DFT results

optB88-vdW gives tetragonal PbSn2Si (I-42d) (+2% strain applied along the [110] axis) a density of states within about 0.2 eV of the Fermi energy of 0.097 states/eV per atom, a strain energy E_s of 2.331 meV/atom and a uniaxial stress σ (positive in tension) of 1.054 GPa.
optB86b-vdW gives rhombohedral ordered Sn0.5Ge0.125Si0.375 (R3m) a V/N of 28 Å³/atom.
AFQMC gives B4AsP3 (Cm) a cohesive energy of 5.074 eV per atom.
DFT (r2SCAN) predicts that orthorhombic AlZn2 (Cmmm) has a crystallographic density D_x of 5.810 g/cm^3, a ⟨d_NN⟩ of 2.755 Å, a unit cell dimension a of 3.920 Å, a lattice constant b of 11.76 Å, a c-axis length of 3.912 Å and a mean bond length between the Zn site and its 12 nearest neighbours of 2.768 Å.
PET-OMat-S (machine-learned potential) gives Ga2Al2P3N (R3m) a bulk modulus B of 88 GPa.
DFT (LDA) predicts that tetragonal Sc2Rb2F4Br3Cl (I4mm) has an E_f of -3.2 eV per atom.
DFT (r2SCAN) gives tetragonal ordered Cs0.5K0.5MgSb0.25As0.75 (I4mm) ((001)-plane biaxial strain: -1.5%) (remark: without LO-TO splitting) a highest-frequency Γ mode without LO–TO splitting of 324 cm⁻¹.
optPBE-vdW predicts that triclinic CaLiBO3 (P-1) has an electron effective mass of 0.59 m_0.
DFT (PBEsol) gives tetragonal GeO2 (I41/amd) a V/N of 11 Å³/atom. Measurements on GeO2 (P42/mnm) find a volume of 9.22 Å³/atom (diffraction).
hybrid DFT (HSE06) gives tetragonal GaAgPd2 (I4/mmm) an E_f of -0.5 eV per atom.
MACE-MPA-0 (machine-learned potential) gives monoclinic MgSbSe2I (C2/m) (+0.8% strain applied along the [100] axis) a strain energy E_s of 0.159 meV/atom and a uniaxial stress σ (positive in tension) of 0.226 GPa.
hybrid DFT (HSE06) predicts that monoclinic BiCd3I3 (Pm) has an electron effective mass of 0.10 m_0.